Calculated properties

Ir2Ga2Sn (space group P-3m1) / SG4 / electronic density of states near the Fermi level (within about 0.2 eV) 0.522 states/eV per atom
Hg$_{3}$ZnSe$_{2}$Te$_{2}$ (space group R3m, #160) / Stillinger-Weber (force field) / lowest optical-branch frequency at the BZ center (negative for an imaginary mode) 29.27 cm-1
SnMo$_{3}$SSe$_{7}$ (space group P3m1, #156) / rVV10 / ρ$_{calc}$ 6.186 g cm⁻³ / mean distance to the closest neighbouring atom 2.623 Å / length of lattice vector a 3.400 Å / lattice parameter c 26.58 Å / mean distance d$_{avg}$ of the 6 nearest atoms from the Sn site 2.823 Å
C$_{4}$H$_{12}$F$_{4}$O$_{2}$Se$_{2}$Sn$_{2}$ (space group P-1, #2), uniaxial strain ∥ [100]: -2.4% / r²SCAN+D3(BJ)-ATM / m$_{e}$* 1.41 m_0
Ca$_{6}$Bi$_{2}$O (space group Fm-3m, #225) / HSE06 / theoretical energy gap 0.00 eV
Te$_{3}$As$_{4}$ (space group R-3m, #166), biaxial ε$_{∥}$ = -1.2%, (0001) plane / r²SCAN+D3(BJ) / atomic volume 25.4 Å^3/atom
SrAu$_{2}$GeTe$_{4}$ (space group I222, #23) / SevenNet-l3i5 (machine-learned potential) (remark: doubtful: it relaxed to a cell whose proportions differ from the given one's by over 8%) / atomic volume 32.6 Å^3/atom
LiLuNiGe (space group F-43m, #216) / PBEsol (remark: doubtful) / ⟨ε$_{∞}$⟩ 22.01 / mean long-wavelength refractive index 4.691
BaHfAsPO$_{8}$ (space group Cm, #8), biaxial ε$_{∥}$ = +1.6%, (100) plane / HSE06 / length of lattice vector a 8.543 Å / lattice constant b 5.517 Å / lattice parameter c 8.059 Å / ρ$_{calc}$ 4.809 g cm⁻³ / mean distance to the closest neighbouring atom 1.733 Å / shortest P–neighbor distance in the first coordination shell 1.507 Å
scheelite HfGeO$_{4}$, biaxial ε$_{∥}$ = +2.4%, (110) plane / PBEsol / atomic volume 10.5 Å^3/atom [experiment: unstrained HfGeO4 (I41/a): volume 10.34 Å³/atom (diffraction)]
MnP-type MoAs (space group Pnma, #62), uniaxial strain ∥ [010]: +0.75% / r2SCAN / length of lattice vector a 6.025 Å / lattice constant b 3.406 Å / lattice parameter c 6.362 Å / ρ$_{calc}$ 8.694 g cm⁻³ / mean distance to the closest neighbouring atom 2.537 Å / shortest As–neighbor distance in the first coordination shell 2.537 Å
C$_{16}$H$_{8}$N$_{2}$ (space group P-1, #2), at 1 GPa / HSE06+D3 / atomic volume 9.8 Å^3/atom [experiment: C16H8N2 (P-1) at ambient pressure: volume 10.38 Å³/atom (103 K, diffraction)]